With r²SCAN, we obtain for ordered Cs0.75Na0.25Ge [Cmcm] a density of 3.67 g/cc, a decomposition energy (negative if stable) of 43 meV atom⁻¹ and an atomization energy per atom of 2.59 eV per atom.

With HSE, we obtain for HgTaO3 [C2/m] a formation energy per atom of -2.15 eV per atom.

Calculations on tin disulfide [P6_3/mmc] with r2SCAN+rVV10 yield a density of 3.92 g/cc, a decomposition energy (negative if stable) of 26 meV atom⁻¹ and an atomization energy per atom of 3.70 eV per atom. Experimentally, SnS2 (P-3m1) has a cohesive energy of 3.49 eV per atom (heats of formation). Experimentally, SnS2 (α) has a density of 4.5 g/cm³.

With HSE06 with spin-orbit coupling where it matters, we obtain for Sr3SnSeS3 [Cm] (carriers: both) a CBM effective mass of 0.23 m0.

With r2SCAN+rVV10, we obtain for PbNb6Se8 [P-3] an atomic volume of 20.3 Å³ per atom.

Calculations on YbSnGe [Cmcm] with r²SCAN yield a density of 8.42 g/cc, a decomposition energy (negative if stable) of 64 meV atom⁻¹, an atomization energy per atom of 3.58 eV per atom and a density of states at the Fermi energy of 0.85 per eV per atom.

With r²SCAN, we obtain for YRhSi2 [Immm] a charge-current spin polarization P_j (majority spin positive) of 0.0 %, a minimum directional plasma frequency of 1.95 eV, a plasma frequency maximized over polarization directions of 4.89 eV, a ρλ product of 24.7 10⁻¹⁶ Ω m², a best-axis resistivity scaling figure of merit ρ_0 × λ of 11.7 10⁻¹⁶ Ω m² and a worst-axis ρλ product of 58.2 10⁻¹⁶ Ω m².

With r²SCAN, we obtain for PtGeS [P2_13] a net magnetization of 0.00 μ_B/atom.

With r²SCAN, we obtain for Pb2OF2 [P4_2/mcm] (remark: without LO-TO splitting) a highest optical phonon frequency at Γ of 446 1/cm.

With r2SCAN+rVV10, we obtain for cubic strontium thorate a computed electronic band gap of 2.55 eV.

With GGA-PBEsol, we obtain for Sr2ZnGaS [R3m] a bulk resistivity at room temperature of 37.8 micro-ohm cm.

Calculations on B2 iron rhodium [Pm-3m] with r²SCAN yield an atomic volume of 13.4 Å³ per atom. In the lab, FeRh (Pm-3m) shows a volume of 13.41 Å³/atom (diffraction).